As measured, unstrained AlCo (Pm-3m) has a bulk modulus of 162 GPa. Calculations on cubic AlCo (Pm-3m, cubic) (on the lattice of TiCo) with r2SCAN yield a bulk modulus of 62 GPa.

With PBE+U, we obtain for CdGeFe2O5 (P21/m) an atomic volume of 12.8 Å³ per atom.

With PET-OMat-S (machine-learned potential), we obtain for Li2HgBi (F-43m) an atomic volume of 23.1 Å³ per atom.

Calculations on orthorhombic CaZn4Cu (Cmmm, orthorhombic) (+1.5% biaxial strain in the (001) plane, other dimensions held) with PBEsol (remark: doubtful) yield a strain energy of 3.667 meV per atom.

As measured, unstrained AlAs (cubic, F-43m) has a band gap of 2.16 eV (indirect). Calculations on B3 AlAs (-2.4% uniaxial strain along [001]) with GW (G0W0@PBE) yield a calculated Eg of 1.84 eV.

With PBE+D3(BJ), we obtain for trigonal ZrS2 (P-3m1, trigonal) (-1% biaxial strain in the (0001) plane) a hole effective mass (harmonic mean over directions) of 0.602 mₑ, a strain energy of 2.339 meV per atom and an average in-plane stress (tensile positive) of -1.668 GPa.

Calculations on tetragonal La2ScTiO6 (P4/mmm, tetragonal) (at 4 GPa) with PBE yield a lattice parameter along the a axis of 3.990 Å, a c-axis length of 7.967 Å, a volumetric mass density of 6.110 g/cm³, an avg. NN distance rNN of 2.141 Å, a shortest O–neighbor distance in the first coordination shell of 1.936 Å and a longest O–X distance (X = first-shell neighbor) of 2.047 Å.

With RPBE, we obtain for orthorhombic InAlSb2 (Pmm2, orthorhombic) a N(E) within ~0.2 eV of EF of 0.426 states/eV per atom and a mean carrier speed at the Fermi energy of 9.525 10⁵ m/s.

Calculations on hexagonal InGaSSe (P-6m2, hexagonal) with rVV10 yield an atomic volume of 26.5 Å³ per atom.

Calculations on cubic RuCoNi2 (F-43m, cubic) with PBE yield a mean carrier speed at the Fermi energy of 1.789 10⁵ m/s and a maximum local spin moment of 1.981 Bohr magnetons.

Calculations on tetragonal ZrSi5N8 (I-4, tetragonal) (+0.8% uniaxial strain along [100]) with PBE yield a strain energy of -0.250 meV per atom and a stress along the uniaxial loading direction (positive for tension) of -0.660 GPa.

With rigid-ion Morse (force field), we obtain for trigonal SnSiO4 (P321, trigonal) a lowest zone-center optical phonon frequency (negative if imaginary) of -49.38 cm⁻¹.

With PBE, we obtain for tetragonal TaW6 (I4/mmm, tetragonal) a lowest zone-center optical phonon frequency (negative if imaginary) of 78.66 cm⁻¹.

With PBE+D3(BJ), we obtain for PtMoSe2Te2 (P3m1) a N(E) within ~0.2 eV of EF of 0.462 states/eV per atom.

Calculations on orthorhombic Al2AsPO8 (P222, orthorhombic) (-1.6% biaxial strain in the (100) plane) with SevenNet-0+D3(BJ) (machine-learned potential) yield a strain energy of 2.483 meV per atom and an average in-plane stress (tensile positive) of -1.785 GPa.

Calculations on monoclinic In3GaP4 (Cm, monoclinic) (-1% biaxial strain in the (100) plane) with PET-MAD-S 1.6 (machine-learned potential) yield a strain energy of 2.229 meV per atom and an average in-plane stress (tensile positive) of -1.516 GPa.